## c-boron nitride
PW91 results
volume: 5.9 Å3/atom
measured: volume = 5.91 Å³/atom (diffraction)